Computed values

| Formula | Space group | Case | experimental value | Method | Remark | Volume [Å³ per atom] |
|---|---|---|---|---|---|---|
| Pt₃PdS₈ | R3̄m | - | - | r2SCAN+D3(BJ) | - | 20 |
| CaMgPb2P4 | Aem2 | - | - | DFT (r2SCAN) | - | 29 |
| Nb₂CoAl₃ | Cmmm | - | - | DFT (PBEsol) | - | 15 |
| Ir₃Se₂Te₄ | C2/m | uniaxial strain ε = -1.5% along [100] | - | DFT (r2SCAN) | - | 23 |
| NbW₃SSe₇ | P3m1 | - | - | rev-vdW-DF2 | - | 21 |
| CsLuCdSe₃ | Cmcm | - | - | SCAN | - | 31 |
| YAlO₂S | P4mm | under biaxial strain of -3.6% in the (001) plane | - | DFT (LDA) | - | 13 |
| Au₂Cu | Cmcm | under biaxial strain of -1% in the (001) plane | - | DFT (PBEsol) | - | 15 |
| CsCoO₂ | Fd3̄m | - | - | DFT (PBEsol) | doubtful | 17 |
| Al₃B₃N₄As₂ | P3m1 | - | - | rev-vdW-DF2 | - | 11 |
| BaPtSi₃ | I4mm | under biaxial strain of -4.5% in the (001) plane | - | rMS-RPBEl | - | 18 |
| vanadium(V) oxide | Pbam | - | V2O5 (Pmmn): volume 12.80 Å³/atom (292 K, diffraction) | DFT (PBEsol) | doubtful: it relaxed to a cell whose proportions differ from the given one's by over 8% | 14 |